Relaxed structures from a DFT study of interstitial Cl in Cu2O (Pn-3m)

They can include metastable forms and reference structures, such as a clean host or a free molecule. Learned potentials proposed many of the starting structures, and made any amorphous part.

A periodic cell (ClCu36O18, charge -1), relaxed in r2SCAN:
55
Lattice="0 -4.2466 -8.4931 -8.4931 0 4.2466 -4.2466 8.4931 0" pbc="T T T"
O -3.293 1.26 -7.718
Cu -2.344 0.275 -6.483
Cu -4.335 2.216 -6.525
Cu -4.404 -2.028 -6.303
Cu -6.384 4.217 -6.298
O -9.202 3.034 -5.409
O -5.548 -0.982 -5.277
O -1.31 -0.597 -5.244
O -5.355 3.065 -5.249
Cu -10.465 2.079 -4.469
Cu -4.374 0.032 -4.28
Cu -2.245 2.122 -4.284
Cu -7.878 3.925 -4.295
Cu -4.21 4.178 -4.289
Cu -1.921 -1.983 -4.197
Cu -6.973 -1.842 -4.249
Cu -8.652 0.014 -4.215
Cu -6.349 1.961 -4.14
Cl -9.567 5.241 -3.451
O -3.174 0.957 -3.205
O -6.8 5.162 -3.177
O -7.484 0.949 -3.076
O -8.036 -2.99 -3.039
Cu -4.041 6.413 -2.254
Cu -2.059 -0.092 -2.156
Cu -8.61 2.098 -2.156
Cu -8.927 -1.778 -2.07
Cu -6.25 -0.057 -2.116
Cu -6.005 4.008 -2.057
Cu -11.183 4.243 -2.059
Cu -7.933 6.364 -2.145
Cu -4.23 1.904 -2.041
O -4.984 -1.066 -1.196
O -9.821 3.157 -1.237
O -5.16 7.357 -1.137
O -5.27 2.849 -0.853
Cu -8.647 4.122 -0.207
Cu -6.26 6.237 -0.171
Cu -10.369 6.402 -0.164
Cu -4.287 4.16 0.005
Cu -4.154 0.001 0.065
Cu -0.294 0.079 0.065
Cu -8.582 0.191 0.13
Cu -2.296 2.198 0.065
Cu -6.404 1.911 0.24
O -7.43 5.133 0.73
O -11.572 5.391 0.803
O -3.248 1.115 1.24
O -7.456 0.929 1.381
Cu -10.633 4.283 1.936
Cu -8.386 6.206 1.87
Cu -6.478 4.214 1.986
Cu -6.184 -0.177 2.159
Cu -8.613 2.063 2.288
O -9.762 3.232 3.161

A periodic cell (ClCu36O18, charge +1), relaxed in HSE06:
55
Lattice="0 -4.2466 -8.4931 -8.4931 0 4.2466 -4.2466 8.4931 0" pbc="T T T"
O -3.282 1.227 -7.624
Cu -4.35 2.19 -6.468
Cu -2.31 0.224 -6.432
Cu -4.405 -2.024 -6.305
Cu -6.405 4.255 -6.332
O -5.577 -0.979 -5.268
O -9.218 3.031 -5.348
O -5.383 3.144 -5.27
O -1.245 -0.677 -5.24
Cu -10.498 2.097 -4.383
Cu -6.903 -1.887 -4.258
Cu -4.373 0.013 -4.264
Cu -2.223 2.11 -4.3
Cu -7.953 3.991 -4.322
Cu -4.242 4.234 -4.272
Cu -1.953 -2.024 -4.216
Cu -8.577 -0.008 -4.236
Cu -6.374 2.024 -4.203
Cl -9.583 5.238 -3.538
O -3.197 0.985 -3.222
O -6.902 5.112 -3.228
O -7.961 -2.987 -3.128
O -7.449 0.969 -3.135
Cu -2.096 -0.06 -2.171
Cu -8.59 2.06 -2.15
Cu -4.099 6.373 -2.234
Cu -8.839 -1.837 -2.059
Cu -6.28 -0.043 -2.094
Cu -4.213 1.96 -2.055
Cu -7.992 6.341 -2.109
Cu -6.067 4.031 -2.049
Cu -11.144 4.234 -2.044
O -5.061 -1.089 -1.173
O -9.774 3.146 -1.233
O -5.219 7.363 -1.166
O -5.249 2.908 -0.876
Cu -8.615 4.137 -0.217
Cu -6.292 6.274 -0.152
Cu -10.443 6.386 -0.142
Cu -4.194 0.002 0.037
Cu -0.23 0.048 0
Cu -4.261 4.184 0.006
Cu -8.526 0.137 0.126
Cu -2.27 2.168 0.058
Cu -6.385 1.947 0.194
O -7.447 5.172 0.756
O -11.569 5.348 0.885
O -3.276 1.113 1.208
O -7.418 0.956 1.345
Cu -8.374 6.225 1.925
Cu -6.488 4.237 1.988
Cu -10.616 4.254 2.014
Cu -6.192 -0.169 2.175
Cu -8.572 2.086 2.233
O -9.676 3.201 3.197
